Calculations on rhombohedral indium(II) sulfide (R3m) with PBE+D3(BJ) yield a V/N of 26.2 A^3/atom. Experiment gives InS (Pnnm) a volume of 23.29 Å³/atom (diffraction).
With DFT-PBE, we obtain for orthorhombic Sn7Co2La3 (Cmmm) a V/N of 24.9 A^3/atom. Measurements on Sn7Co2La3 (Cmmm) find a volume of 24.28 Å³/atom (diffraction).
With DFT-PBEsol, we obtain for rhombohedral Co7Ti4Ge3Si3 (R3m) (P = 4 GPa) a V/N of 12.1 A^3/atom.
With PET-MAD-S 1.6 (machine-learned potential), we obtain for cubic SnCu2Ag (Fm-3m) (ε_biax = +3% in the (111) plane) a V/N of 16.3 A^3/atom.
Calculations on rhombohedral BiCuF4 (R-3m) (P = 7.5 GPa) with PET-OMat-S (machine-learned potential) yield a V/N of 13.3 A^3/atom.
With PET-OMAD-S (machine-learned potential), we obtain for orthorhombic TiWO4 (Cmmm) a V/N of 10.7 A^3/atom.
Calculations on cubic MoNb (Pm-3m) with DFT-PBE yield a V/N of 16.9 A^3/atom.
Calculations on hexagonal NiIr11 (P-6m2) with GFN1-xTB (tight binding) yield a V/N of 15.2 A^3/atom.
With optB88-vdW, we obtain for β-NaS (P63/mmc) (at 6 GPa) a V/N of 19.2 A^3/atom. Experiment gives NaS (R-3m) at ambient pressure a volume of 26.23 Å³/atom (diffraction).
With PET-OMAD-S (machine-learned potential), we obtain for Sn2GeSi (P3m1) (+0.75% biaxial strain in the (0001) plane) a V/N of 28.0 A^3/atom.
Calculations on orthorhombic Ti3SrBa2O9 (Cmmm) (uniaxial strain ε = -3.6% along [010]) with DFT-PBE yield a V/N of 12.5 A^3/atom.
Calculations on cubic tetranickel nitride (P-43m) (ε_biax = +1% in the (001) plane) with PET-OMAD-S (machine-learned potential) yield a V/N of 10.4 A^3/atom.